formula  space group  case  measured  theory  remark  result
orthorhombic CdBaO2  Pnma, #62  -  volume = 16.86 Å³/atom (diffraction)  GGA-PBE  -  volume 17 Å3/atom
tetragonal Sr2RaTeO6  I-4, #82  -  -  r²SCAN  -  formation enthalpy -2.5 eV/atom
tetragonal Ni4Hf3Sb4  I-42m, #121  -  -  r²SCAN  -  magnetic moment 0.0 Bohr magnetons per atom
tetragonal AuTh2  I4/mcm, #140  -  band gap = 0 eV (a metal, no gap)  r²SCAN  -  theoretical band gap 0.0 eV
hexagonal Pb5Ba  P6/mmm, #191  -  -  r2SCAN+rVV10  -  volume 32 Å3/atom
orthorhombic Cr2RbF7  Pmc21, #26  -  -  r2SCAN+U  -  crystallographic density D_x 3.88 g/cm³
orthorhombic BiCuK2  Cmcm, #63  -  -  r²SCAN  -  volume 34 Å3/atom
trigonal ZnBeMgAs2  P3m1, #156  -  -  r²SCAN  -  formation enthalpy -0.4 eV/atom
monoclinic CuBa2O3Br  C2/m, #12  -  -  r2SCAN+rVV10  -  maximum local moment m_max 0.18 Bohr magnetons; μ_0M_s 0.04 T; abs(P(E_F)) 74 %; E(lowest non-FM order) − E(FM) 23 meV per magnetic atom
trigonal Ni8Te3  P-3m1, #164  -  -  r2SCAN+rVV10  the magnetic order is undecided  magnetic moment 0.0 Bohr magnetons per atom
monoclinic TcAc2NiO6  P21/c, #14  -  -  r2SCAN+U  -  maximum local moment m_max 1.70 Bohr magnetons; μ_0M_s 0.00 T; E(lowest non-FM order) − E(FM) -1 meV per magnetic atom
monoclinic Pd3SeS3Cl2  Cm, #8  -  -  r2SCAN+rVV10  -  volume 21 Å3/atom
monoclinic Co2TlSbO6  C2/m, #12  -  -  r2SCAN+rVV10  -  formation enthalpy -1.4 eV/atom
LaMoN3  R3c  -  -  r²SCAN  -  ion-clamped dielectric constant (r²SCAN) 11.80
trigonal Hf3N2  P-3m1, #164  -  -  r2SCAN+rVV10  -  formation enthalpy -1.6 eV/atom
tetragonal LaCa4As3  I4/mcm, #140  -  -  GGA-PBE  -  volume 28 Å3/atom
monoclinic Cu4Na2S3  C2/m, #12  -  density = 4.45 g/cm³ (Ag4K2S3 type, single crystal, directly measured density)  r²SCAN  -  crystallographic density D_x 4.48 g/cm³; formation energy ΔE_cp relative to the most competing phases 16 meV/atom; cohesive energy 3.58 eV/atom
2H-LaBr2  P63/mmc  compare: mixture  -  GGA-PBEsol  -  band gap calculated with the PBEsol functional 0.51 eV
trigonal Sn2La4BrCl3  P-3m1, #164  -  -  r2SCAN+rVV10  -  crystallographic density D_x 5.20 g/cm³; formation energy ΔE_cp relative to the most competing phases 33 meV/atom; cohesive energy 4.80 eV/atom
SrCr3O4  Pm-3n  -  -  r²SCAN  -  maximum local moment m_max 2.81 Bohr magnetons; μ_0M_s 0.00 T; E(lowest non-FM order) − E(FM) -316 meV per magnetic atom
tetragonal Ag3CsO4  P4/mmm, #123  -  -  r²SCAN  -  bulk elastic modulus 41 GPa
monoclinic ZnMgSrN2  P21/c, #14  -  -  HSEsol  -  theoretical band gap 2.4 eV
tetragonal Fe2K2GeAs4  P42/mcm, #132  -  -  r²SCAN  -  volume 25 Å3/atom
tetragonal Pd2CuF6  P42/mnm, #136  -  -  r²SCAN  -  volume 13 Å3/atom
monoclinic Nb5Cu2Li2S10  Cm, #8  spin-paired calculation  -  r2SCAN+rVV10  -  formation enthalpy -1.2 eV/atom
orthorhombic BeCoP  Pnma, #62  -  -  r²SCAN  -  magnetic moment 0.1 Bohr magnetons per atom
SrTcO3  Pnma  -  -  GGA-PBE  -  formation enthalpy -2.1 eV/atom
Li2C2O4  P21/c  -  formation enthalpy = -1375 kJ/mol (powder, 298.15 K, solution calorimetry)  HSE06  -  formation enthalpy -1.6 eV/atom
tetragonal RhCs2Cl6  I4/mmm, #139  -  -  r2SCAN+rVV10  -  formation enthalpy -1.6 eV/atom
rhombohedral MnCdO3  R-3, #148  -  -  r2SCAN+rVV10  -  magnetic moment 0.0 Bohr magnetons per atom
Se4O8  I-4  -  -  r2SCAN+D4  -  magnetic moment 0.0 Bohr magnetons per atom
tetragonal Zn5TeSe4  I-4m2, #119  -  -  r²SCAN  -  volume 24 Å3/atom